First-principles data

* Sr2CaGaN3 (P4/mmm): PET-OMat-S (machine-learned potential) lowest optical phonon at the zone centre (negative if imaginary) 31.07 cm⁻¹
* Zr₃Ru₃Ir₃Al₂In (No. 44): hybrid DFT (HSE06) volume 15.8 Å³ per atom
* Sc₂HfInC (scandium hafnium indium carbide) (No. 123): PET-OMAD-S (machine-learned potential) lowest optical phonon at the zone centre (negative if imaginary) 119.1 cm⁻¹
* Ca4O4Br3Cl (Cm): r2SCAN+D3(BJ) mean distance from Cl to its 3 nearest neighbours 2.723 Å, mean distance from Br to its 3 nearest neighbours 2.860 Å
* Y₂C₃N₆ (No. 12), -3% biaxial strain parallel to (001): PET-OMAD-S (machine-learned potential) energy relative to the unstrained cell 11.71 meV/atom, mean in-plane stress, positive in tension -5.254 GPa
* LaAuN (lanthanum gold nitride) (No. 129): hybrid DFT (HSE06) lowest optical phonon at the zone centre (negative if imaginary) 67.72 cm⁻¹
* SrMgPdGe₂ (strontium magnesium palladium germanide) (No. 22): hybrid DFT (HSE06) volume 20.9 Å³ per atom
* AgAsSnS₄ (No. 74): DFT-LDA volume 21.1 Å³ per atom
* B11 TiAu (P4/nmm): DFT (r2SCAN) volume 16.8 Å³ per atom; vs expt.: TiAu (Pm-3m): volume 17.23 Å³/atom (diffraction)
* CsRbTl2Hg2S4 (P2), +0.5% biaxial strain in the (001) plane: hybrid DFT (HSE06) theoretical band gap 2.25 eV
* LaNaOSe (P4/nmm): hybrid DFT (HSE06) theoretical band gap 3.72 eV
* Ba₃MgO (barium magnesium oxide) (No. 221): DFT (r2SCAN) volume 35.0 Å³ per atom
* MgNi₂Sb (magnesium nickel antimonide) (No. 225): r2SCAN+SOC density of states within about 0.2 eV of the Fermi level 0.401 states/eV per atom, mean Fermi velocity 6.499 10⁵ m/s
* In₂AlGaTe₆ (indium aluminum gallium telluride) (No. 1): EV93 electron effective mass 0.37 electron masses
* Sc₂GaN₃ (scandium gallium nitride) (No. 11): DFT (r2SCAN) formation energy -1.50 eV per atom
* Cu₂SiTe₂S (No. 8): BEEF-vdW density of states within about 0.4 eV of the Fermi level 0.309 states/eV per atom, energy of mixing from Cu2SiS3 and Cu2SiTe3 in the Imm2 structure 69.06 meV/atom
* Ag-Cu-Sn compound AgCu₂Sn₂ (No. 187): DFT (r2SCAN) density 8.076 g/cm³, mean distance to the nearest neighbour 2.614 Å, lattice constant a 4.520 Å, lattice constant c 5.489 Å, mean distance from the Ag site to its 11 nearest neighbours 2.844 Å
* Ga2AlAs3 (P3m1): hybrid DFT (HSE06) lattice constant a 4.008 Å, lattice constant c 19.79 Å, density 4.717 g/cm³, mean distance to the nearest neighbour 2.458 Å
* CdLa₂VO₆ (cadmium lanthanum vanadium oxide) (No. 148): DFT (PBEsol) bulk modulus 141 GPa
* NiPt2Pd (P4/mmm): PET-OMat-S (machine-learned potential) (remark: without LO-TO splitting) highest zone-center phonon 237 cm⁻¹
* LT-TiPtGe, +2% strain along the [111] axis, no transverse cell relaxation: DFT (r2SCAN) energy relative to the unstrained cell 5.790 meV/atom, uniaxial stress, positive in tension 5.420 GPa
* Pr₂Ti₂O₅S₂ (No. 139): DFT (r2SCAN) formation energy -3.19 eV per atom
* CuPdP (copper palladium phosphide) (No. 129): mBEEF (remark: doubtful: it includes the strain energy of another functional's geometry) formation energy -0.13 eV per atom
* Hg₂Zn₃S₂Te₃ (No. 160), [11̄00]–[112̄0] shear strain: +3%: Stillinger-Weber (force field) energy relative to the unstrained cell 1.790 meV/atom, shear stress 0.719 GPa
* NaKTa₂S₄ (sodium potassium tantalum sulfide) (No. 164): DFT (r2SCAN) volume 18.8 Å³ per atom
* B₃As₂Sb (No. 156), -2.25% biaxial strain parallel to (101̄0): DFT (r2SCAN) energy relative to the unstrained cell 16.27 meV/atom, mean in-plane stress, positive in tension -7.862 GPa
* BeCd₄S₅ (beryllium cadmium sulfide) (No. 82): MACE-MPA-0 (machine-learned potential) (remark: without LO-TO splitting) highest zone-center phonon 443 cm⁻¹
* HfCu₃S₄ (hafnium copper sulfide) (No. 215): DFT (r2SCAN) lowest optical phonon at the zone centre (negative if imaginary) 73.52 cm⁻¹
* ScHfN (P-6m2): hybrid DFT (HSE06) bulk modulus 138 GPa
* Mg-Y-Au compound MgYAu₂ (No. 225): DFT (r2SCAN) formation energy -0.83 eV per atom
* Sr₂SCl₂ (No. 164): HSE06+D3 volume 29.7 Å³ per atom
* BeHg₃TeS₃ (No. 160), -2.4% [11̄00] uniaxial strain: mBEEF energy relative to the unstrained cell 2.283 meV/atom, uniaxial stress, positive in tension -1.098 GPa